Task: estimate the evGW@r²SCAN result for cubic BaF2 [Fm-3m] (+0.8% biaxial strain in the (110) plane).
Answer: theoretical E_gap 10.9 eV
In the lab, unstrained BaF2 (Fm-3m) shows a band gap of 10.6 eV (probably a direct gap, at 298 K, by two-photon absorption).

Task: estimate the r2SCAN result for In4GaSb5 [Imm2].
Answer: enthalpy of formation -0.2 eV/atom

Q: What does PET-OMAD-S (machine-learned potential) give for Ru3Ti2Zr [#123]?
A: The B0 is 197 GPa.

Task: estimate the DD-PBE0 result for AgCaSCl [#160].
Answer: theoretical E_gap 3.4 eV

Task: estimate the HSE06 result for Cu2SiS3 [Cmc21] (+2.25% biaxial strain in the (010) plane, other dimensions held).
Answer: theoretical E_gap 2.3 eV
Measurements on unstrained Cu2SiS3 (Cc) find a band gap of 2.56 eV (powder).

Task: estimate the PBEsol result for Rh3HfB [#221] (remark: without LO-TO splitting).
Answer: top zone-centre optical mode 589 cm^-1

Task: estimate the MS1 result for AgPd2V [#123].
Answer: electronic density of states near the Fermi level (within about 0.2 eV) 0.865 states/eV per atom and mean Fermi speed 3.586 10⁵ m/s

Task: estimate the HSE06 result for CsVI3 [P63/mmc] (remark: not the ground state).
Answer: min. optical phonon freq. at Γ (imag. as negative) 17.80 cm^-1

Q: What does r2SCAN give for CoCuSn4 [P4/mmm]?
A: The enthalpy of formation is 0.1 eV/atom.

Q: What does r2SCAN give for Ti3V3C4Si2 [P3m1]?
A: The enthalpy of formation is -0.8 eV/atom.

Task: estimate the PBEsol result for Ca3AsFBr2 [#123].
Answer: harmonic mean of the directional hole effective masses 0.319 m0, Voigt–Reuss–Hill shear modulus 26.18 GPa, VRH Young's modulus 64.44 GPa, elastic stiffness coefficient c11 98.58 GPa and elastic stiffness coefficient c12 16.24 GPa

Q: What does GW (G0W0@HSE06) give for SnSr4Te5 [#139]?
A: The theoretical lowest direct band-gap energy E_dir is 1.465 eV.

Q: What does r2SCAN give for Cs2PdClBr3 [Amm2]?
A: The atomic volume is 41 Å³ per atom.

Task: estimate the PBEsol result for Mo3Nb2Ta [#123] (lattice parameters set to TaW2Mo3 values).
Answer: phonon-limited basal-plane resistivity at 300 K 3.837 micro-ohm cm, phonon-induced electrical resistivity in the c direction at 300 K 4.607 micro-ohm cm, electron-phonon coupling constant λ 0.267 and electron mean free path at 300 K 16.73 nm

Q: What does LDA give for Au2CdSiSeTe3 [Cm]?
A: The atomic volume is 28 Å³ per atom.

Q: What does PBEsol+D3(BJ) give for CsLiSnCl6 [P312]?
A: The electron band mass is 1.01 m0.

Task: estimate the PET-MAD-S 1.6 (machine-learned potential) result for AlP3 [#166].
Answer: elastic stiffness coefficient c44 39.76 GPa, VRH Poisson's ratio 0.227, polycrystalline P-wave velocity 7.280 km/s, aggregate shear-wave velocity VS 4.326 km/s and Debye temperature derived from elastic moduli 553.0 K

Task: estimate the HSEsol result for CdZnBe2S4 [#7].
Answer: electron band mass 0.30 m0

Q: What does WC give for Ga4PAs2Sb [#121]?
A: The electron band mass is 0.03 m0.

Task: estimate the PBEsol result for AuKRbSb [#11] (lattice parameters set to RbKAuAs values).
Answer: min. optical phonon freq. at Γ (imag. as negative) 42.17 cm^-1

Q: What does MS2 give for ordered Cs0.5Rb0.5Br [#187] (m/n superlattice, m = 1, n = 1)?
A: The theoretical E_gap is 4.6 eV.

Q: What does r²SCAN+SOC give for GaHf2N [#194]?
A: The electronic density of states near the Fermi level (within about 0.2 eV) is 0.275 states/eV per atom.

Q: What does PET-OMAD-S (machine-learned potential) give for tetragonal SiS2 [I-42d]?
A: The elastic stiffness coefficient c44 is 30.76 GPa, the VRH Poisson's ratio is 0.241, the polycrystalline P-wave velocity is 4.313 km/s, the aggregate shear-wave velocity VS is 2.520 km/s and the Debye temperature derived from elastic moduli is 298.0 K.

Q: What does r²SCAN+rVV10 give for Pb2FeNaO6 [#146]?
A: The largest atomic spin magnetic moment is 2.341 μ_B.

Task: estimate the OFR2 result for Ba2Mg3Al [R-3m].
Answer: atomic volume 30 Å³ per atom
As measured, Ba2Mg3Al (P63/mmc) has a volume of 29.41 Å³/atom (293 K, diffraction).

Task: estimate the HSE06 result for Na4AgF4Br [Cm] (remark: doubtful: the cell and its end members may not have kept one structure).
Answer: Ag5F4Br–Na5F4Br mixing energy (I4/m endmembers as reference) -2.853 meV/atom

Q: What does r2SCAN give for Mo3TaTi2 [#65] (+1% strain applied along the [100] axis)?
A: The theoretical E_gap is 0.0 eV.

Q: What does rev-vdW-DF2 give for Sn4Ge3PbSi2 [#160]?
A: The enthalpy of formation is 0.2 eV/atom.

Task: estimate the HSE06+BSE result for LaCN2Br [P21/m] (remark: doubtful).
Answer: binding energy of the lowest Q = 0 exciton 0.761 eV, lowest bright exciton energy 4.010 eV and n(589 nm) with excitonic effects 2.250

Task: estimate the r2SCAN result for CuHfSi2 [#129] ((001) biaxial strain, ε = +2.4%).
Answer: atomic volume 15 Å³ per atom

Task: estimate the r2SCAN result for rock-salt CdO ((110) biaxial strain, ε = -2.25%).
Answer: min. optical phonon freq. at Γ (imag. as negative) 248.9 cm^-1

Q: What does r²SCAN+D3(BJ) give for TaMoSe4 [#187] (lattice parameters set to MoVSe4 values)?
A: The min. optical phonon freq. at Γ (imag. as negative) is 24.41 cm^-1.